Simulation summary

crystal, space group, system, expt., method, calculated Eg (direct) [eV]
BiSbSe3, Pnma, -, -, HSE06@PBE, 1.413
cubic gallium(III) phosphide, -, "(110) surface, d_slab = 9.7 Å", "bulk GaP (zincblende, F-43m): smallest direct gap = 2.8 eV (0 K)", LAK, 2.197
O1-NiO2, P-3m1, "sheet, 4 layers", -, HSEsol, 2.592
InB2N3, R-3c, "2D sheet, thickness of 2 layers", -, HSE06@PBE, 3.633
R8 germanium, -, "(10-10) surface, H-terminated 6.4 Å slab", -, DFT (PBEsol), 0.963
Tl3As5O9, P31m, "2D sheet, 1 layer thick", -, PBE0@PBE, 3.838
alpha-SnO, P4/nmm, "sheet, 5 layers", bulk SnO (P4/nmm): smallest direct gap = 2.27 eV, DFT-LDA, 1.690
GaAlPAs, P3m1, "(11-20) surface, d_slab = 5.9 Å", -, DFT (PBEsol), 0.969
MgHf2O5, Cmcm, "(001) surface, d_slab = 15.7 Å", -, PBE0@PBE, 6.194
chalcopyrite AGSe, -, "(110) surface, d_slab = 4.3 Å", bulk AgGaSe2 (I-42d): band gap = 1.7 eV (optical absorption edge), DFT (PBE), 2.349
tetragonal zircon BiVO4, I41/amd, "(110) surface, 7.7 Å film", -, HSEsol, 3.348
SnSSe, P21/m, "sheet, 2 layers", -, PBE+D3(BJ), 0.960